CsCl-type NiMn by DFT (PBEsol) -> lattice constant a 2.870 Å, density 7.981 g/cm³, mean distance to the nearest neighbour 2.486 Å; vs measured: a = 2.98 Å (diffraction)